Simulation summary

At the DFT-PBEsol level, tetragonal yttrium orthoniobate shows an atomic volume of 12.1 Å3/atom. In experiments on YNbO4 (C2/c), the volume is 12.22 Å³/atom (diffraction).